DFT results

DFT (PBEsol) predicts that trigonal BeCdSSe [P3m1, trigonal] has an a of 3.798 Å, a lattice parameter c of 6.579 Å, a D$_{calc}$ of 4.696 g/cm³, an average distance from each atom to its closest neighbor of 2.284 Å, a minimum first-shell coordination distance d$_{min}$ of Be of 2.193 Å and a distance from beryllium to the furthest atom in its first coordination sphere of 2.269 Å.

r2SCAN meta-GGA predicts that Heusler ZrCu$_2$Al [Fm$\bar{3}$m, cubic] has an a of 6.203 Å, a D$_{calc}$ of 6.825 g/cm³ and an average distance from each atom to its closest neighbor of 2.686 Å. When ZrCu2Al (Fm-3m) is measured, a = 6.216 Å.

DFT (PBEsol) gives TiSiC2 [R3m] an a of 3.168 Å, a lattice parameter c of 15.98 Å, a D$_{calc}$ of 3.583 g/cm³ and an average distance from each atom to its closest neighbor of 1.927 Å.

DFT (PBEsol) gives trigonal CaMg$_2$As$_2$ [P$\bar{3}$m1, trigonal] an a of 4.338 Å, a lattice parameter c of 7.041 Å, a D$_{calc}$ of 3.453 g/cm³, an average distance from each atom to its closest neighbor of 2.722 Å, a minimum first-shell coordination distance d$_{min}$ of As of 2.640 Å and a distance from arsenic to the furthest atom in its first coordination sphere of 3.048 Å. Measurements on it find a = 4.34, c = 7.13 Å (CaAl2Si2 type, trigonal, literature diffraction) and a density of 3.4 g/cm³ (Al2CaSi2 type, X-ray density).

DFT (PBEsol) predicts that K3OI [Pm-3m] has an a of 5.268 Å, a D$_{calc}$ of 2.955 g/cm³, an average distance from each atom to its closest neighbor of 2.852 Å, a minimum first-shell coordination distance d$_{min}$ of I of 3.725 Å and a distance from iodine to the furthest atom in its first coordination sphere of 3.725 Å. As measured, it has a = 5.283 Å (diffraction).

DFT (PBEsol) predicts that wurtzite zinc telluride (uniaxially strained by +1.6% along [0001]) has an a of 4.255 Å, a lattice parameter c of 7.141 Å, a D$_{calc}$ of 5.725 g/cm³, an average distance from each atom to its closest neighbor of 2.625 Å, a minimum first-shell coordination distance d$_{min}$ of Zn of 2.625 Å and a distance from zinc to the furthest atom in its first coordination sphere of 2.646 Å. When unstrained ZnTe (F-43m) is measured, the density is 5.72 g/cm³. When unstrained ZnTe (wurtzite, P63mc) is measured, a = 4.31, c = 7.09 Å (298 K).

DFT (PBEsol) predicts that ceria (CeO$_2$) (uniaxially strained by +2% along [111]) has an a of 5.410 Å, a D$_{calc}$ of 7.225 g/cm³, an average distance from each atom to its closest neighbor of 2.330 Å, a minimum first-shell coordination distance d$_{min}$ of Ce of 2.330 Å, a distance from cerium to the furthest atom in its first coordination sphere of 2.380 Å and an average lateral strain of -0.683 %. As measured, unstrained CeO2 (Fm-3m) has a density of 7.13 g/cm³ (298 K). As measured, unstrained CeO2 (cubic, Fm-3m) has a = 5.412 Å.

DFT (PBEsol) gives rhombohedral barium titanate (uniaxially strained by -3% along [0001]) an a of 5.661 Å, a lattice parameter c of 6.715 Å, a D$_{calc}$ of 6.233 g/cm³, an average distance from each atom to its closest neighbor of 2.073 Å, a minimum first-shell coordination distance d$_{min}$ of Ba of 2.732 Å and a distance from barium to the furthest atom in its first coordination sphere of 2.831 Å. In the lab, unstrained BaTiO3 (P4mm) shows a density of 5.9 g/cm³. In the lab, unstrained BaTiO3 (R3m) shows a = 5.657, c = 6.957 Å (diffraction).

DFT (PBEsol) predicts that trigonal AlBP$_2$ [P3m1, trigonal] (uniaxially strained by +3% along [1$\bar{1}$00]) has an a of 3.560 Å, a lattice parameter c of 5.966 Å, a D$_{calc}$ of 2.576 g/cm³, an average distance from each atom to its closest neighbor of 2.083 Å, a minimum first-shell coordination distance d$_{min}$ of B of 1.978 Å and a distance from boron to the furthest atom in its first coordination sphere of 2.166 Å.

DFT (PBEsol) gives ZnO [F-43m] (-1% biaxial strain in the (111) plane) an a of 4.535 Å, a D$_{calc}$ of 5.799 g/cm³, an average distance from each atom to its closest neighbor of 1.964 Å, a minimum first-shell coordination distance d$_{min}$ of O of 1.964 Å, a distance from oxygen to the furthest atom in its first coordination sphere of 1.964 Å and a strain perpendicular to the (111) plane of 0.918 %. Measurements on unstrained ZnO (zinc-blende, F-43m) find a = 4.47 Å. Measurements on unstrained ZnO (zincite, P63mc) find a density of 5.606 g/cm³.

r2SCAN meta-GGA predicts that rhombohedral magnesium germanium nitride [R$\bar{3}$m, rhombohedral] has an a of 2.960 Å, a lattice parameter c of 14.86 Å, a D$_{calc}$ of 5.518 g/cm³ and an average distance from each atom to its closest neighbor of 2.075 Å. When MgGeN2 (Pna21) is measured, the density is 4.41 g/cm³ (X-ray density, X-ray powder diffraction).

DFT (PBEsol) gives rhombohedral AlBAs$_2$ [R3m, rhombohedral] (at a pressure of 15 GPa) an a of 3.495 Å, a lattice parameter c of 18.09 Å, a D$_{calc}$ of 4.883 g/cm³, an average distance from each atom to its closest neighbor of 2.100 Å, a minimum first-shell coordination distance d$_{min}$ of B of 2.006 Å and a distance from boron to the furthest atom in its first coordination sphere of 2.106 Å.

DFT (PBEsol) predicts that GaAl3N4 [R-3m] has an a of 2.893 Å, a lattice parameter c of 28.36 Å, a D$_{calc}$ of 5.011 g/cm³ and an average distance from each atom to its closest neighbor of 2.037 Å.

r2SCAN meta-GGA predicts that α-yttrium dicarbide has an a of 3.676 Å, a lattice parameter c of 6.185 Å, a D$_{calc}$ of 4.488 g/cm³, an average distance from each atom to its closest neighbor of 1.677 Å, a minimum first-shell coordination distance d$_{min}$ of Y of 2.446 Å and a distance from yttrium to the furthest atom in its first coordination sphere of 2.678 Å. Experiment gives it a = 3.661, c = 6.173 Å (CaC2 type) and a density of 4.58 g/cm³ (X-ray density).

r2SCAN meta-GGA predicts that cubic cesium hexafluorosilicate [Fm$\bar{3}$m, cubic] has an a of 8.866 Å, a D$_{calc}$ of 3.888 g/cm³ and an average distance from each atom to its closest neighbor of 2.031 Å. When it is measured, a = 8.88 Å (K2PtCl6 type).

DFT (PBEsol) predicts that rhombohedral InBPSb [R3m, rhombohedral] has an a of 3.899 Å, a lattice parameter c of 19.58 Å, a D$_{calc}$ of 5.381 g/cm³, an average distance from each atom to its closest neighbor of 2.187 Å, a minimum first-shell coordination distance d$_{min}$ of P of 1.950 Å and a distance from phosphorus to the furthest atom in its first coordination sphere of 1.950 Å.

DFT (PBEsol) predicts that tetragonal AgAl [I4$_1$/amd, tetragonal] has an a of 3.978 Å, a lattice parameter c of 8.210 Å, a D$_{calc}$ of 6.896 g/cm³ and an average distance from each atom to its closest neighbor of 2.813 Å.

DFT (PBEsol) gives wurtzite boron nitride an a of 2.542 Å, a lattice parameter c of 4.204 Å, a D$_{calc}$ of 3.502 g/cm³, an average distance from each atom to its closest neighbor of 1.560 Å, a minimum first-shell coordination distance d$_{min}$ of B of 1.560 Å and a distance from boron to the furthest atom in its first coordination sphere of 1.574 Å. In experiments on it, a = 2.55, c = 4.213 Å (wurtzite, after annealing) and the density is 3.49 g/cm³ (w-BN, wurtzite-like).

DFT (PBEsol) gives CaC2-type lanthanum dicarbide (uniaxially strained by +2% along [110]) an a of 3.920 Å, a lattice parameter c of 6.523 Å, a D$_{calc}$ of 5.399 g/cm³, an average distance from each atom to its closest neighbor of 1.734 Å, a minimum first-shell coordination distance d$_{min}$ of La of 2.615 Å and a distance from lanthanum to the furthest atom in its first coordination sphere of 2.880 Å. In experiments on unstrained LaC2 (I4/mmm), a = 3.934, c = 6.572 Å (diffraction). In experiments on unstrained LaC2 (tetragonal, I4/mmm), the density is 5.25 g/cm³.

DFT (PBEsol) predicts that zinc-blende aluminum arsenide [F$\bar{4}$3m, cubic] (at a pressure of 6 GPa) has an a of 5.546 Å, a D$_{calc}$ of 3.967 g/cm³, an average distance from each atom to its closest neighbor of 2.402 Å, a minimum first-shell coordination distance d$_{min}$ of Al of 2.402 Å, a distance from aluminum to the furthest atom in its first coordination sphere of 2.402 Å and a volumetric strain of -6.881 %. Experiment gives AlAs (F-43m) at ambient pressure a = 5.66 Å (298 K). Experiment gives AlAs (sphalerite, F-43m) at ambient pressure a density of 3.732 g/cm³ (293 K, X-ray density).

DFT (PBEsol) gives rutile hafnium oxide [P4$_2$/mnm, tetragonal] an a of 4.811 Å, a lattice parameter c of 3.198 Å, a D$_{calc}$ of 9.444 g/cm³, an average distance from each atom to its closest neighbor of 2.076 Å and an avg. distance from Hf to its 6 NNs of 2.077 Å. Measurements on HfO2 (phase not stated) find a density of 10.1 g/cm³.

DFT (PBEsol) gives cubic sodium telluride [Fm$\bar{3}$m, cubic] (at a pressure of 1.5 GPa) an a of 7.085 Å, a D$_{calc}$ of 3.242 g/cm³, an average distance from each atom to its closest neighbor of 3.068 Å, a minimum first-shell coordination distance d$_{min}$ of Na of 3.068 Å, a distance from sodium to the furthest atom in its first coordination sphere of 3.068 Å and a volumetric strain of -6.186 %. As measured, Na2Te (Fm-3m) at ambient pressure has a density of 2.9 g/cm³. As measured, Na2Te (antifluorite, Fm-3m) at ambient pressure has a = 7.329 Å.

DFT (PBEsol) predicts that cubic NaLi$_2$Sb [Fm$\bar{3}$m, cubic] (at a pressure of 7.5 GPa) has an a of 6.401 Å, a D$_{calc}$ of 4.018 g/cm³, an average distance from each atom to its closest neighbor of 2.772 Å, a minimum first-shell coordination distance d$_{min}$ of Sb of 2.772 Å, a distance from antimony to the furthest atom in its first coordination sphere of 2.772 Å and a volumetric strain of -15.76 %.

r2SCAN meta-GGA gives fcc lead an a of 4.986 Å, a D$_{calc}$ of 11.10 g/cm³, an average distance from each atom to its closest neighbor of 3.526 Å and an avg. distance from Pb to its 12 NNs of 3.526 Å. Measurements on it find a = 4.95 Å (cF4, 298 K) and a density of 11.34 g/cm³ (at STP).

DFT (PBEsol) gives alpha-gallium nitride (uniaxially strained by -2% along [0001]) an a of 3.195 Å, a lattice parameter c of 5.080 Å, a D$_{calc}$ of 6.194 g/cm³, an average distance from each atom to its closest neighbor of 1.935 Å, a minimum first-shell coordination distance d$_{min}$ of Ga of 1.935 Å and a distance from gallium to the furthest atom in its first coordination sphere of 1.941 Å. Measurements on unstrained GaN (wurtzite, P63mc) find a density of 6.095 g/cm³ (300 K). Measurements on unstrained GaN (α, P63mc) find a = 3.189, c = 5.184 Å.

DFT (PBEsol) predicts that trigonal BaCd$_2$P$_2$ [P$\bar{3}$m1, trigonal] has an a of 4.370 Å, a lattice parameter c of 7.483 Å, a D$_{calc}$ of 5.690 g/cm³ and an average distance from each atom to its closest neighbor of 2.753 Å. In experiments on BaCd2P2 (P-3m1), a = 4.402 Å (powder, Guinier X-ray diffraction).

DFT (PBEsol) predicts that antiperovskite Sc$_3$BPb has an a of 4.631 Å, a D$_{calc}$ of 5.901 g/cm³ and an average distance from each atom to its closest neighbor of 2.507 Å. In the lab, it shows a = 4.622 Å (diffraction).

DFT (PBEsol) predicts that rhombohedral Cu$_2$InAlO$_4$ [R$\bar{3}$m, rhombohedral] has an a of 3.069 Å, a lattice parameter c of 34.61 Å, a D$_{calc}$ of 5.875 g/cm³ and an average distance from each atom to its closest neighbor of 1.893 Å.

DFT (PBEsol) gives rhombohedral ScGaN$_2$ [R$\bar{3}$m, rhombohedral] (biaxially strained by +1% in the (0001) plane) an a of 3.136 Å, a lattice parameter c of 14.68 Å, a D$_{calc}$ of 5.684 g/cm³, an average distance from each atom to its closest neighbor of 2.174 Å, a minimum first-shell coordination distance d$_{min}$ of N of 2.162 Å and a distance from nitrogen to the furthest atom in its first coordination sphere of 2.209 Å.

DFT (PBEsol) predicts that rhombohedral cobalt aluminide [R$\bar{3}$m, rhombohedral] has an a of 3.991 Å, a lattice parameter c of 4.891 Å, a D$_{calc}$ of 6.345 g/cm³, an average distance from each atom to its closest neighbor of 2.444 Å and an avg. distance from Co to its 8 NNs of 2.444 Å. Measurements on Co0.4989Al0.4989 (alloy, B2, Pm-3m) find a density of 6000 kg/m³, or 6 g/cm³ (polycrystal).

DFT (PBEsol) predicts that CdZnSe2 [R3m] has an a of 4.134 Å, a lattice parameter c of 20.45 Å, a D$_{calc}$ of 5.524 g/cm³ and an average distance from each atom to its closest neighbor of 2.491 Å.

r2SCAN meta-GGA gives trigonal CaZn$_2$Sb$_2$ [P$\bar{3}$m1, trigonal] (at a pressure of 1.5 GPa) an a of 4.404 Å, a lattice parameter c of 7.375 Å, a D$_{calc}$ of 5.554 g/cm³, an average distance from each atom to its closest neighbor of 2.772 Å, a minimum first-shell coordination distance d$_{min}$ of Ca of 3.172 Å and a distance from calcium to the furthest atom in its first coordination sphere of 3.172 Å. When CaZn2Sb2 (P-3m1) at ambient pressure is measured, a = 4.441, c = 7.464 Å (diffraction).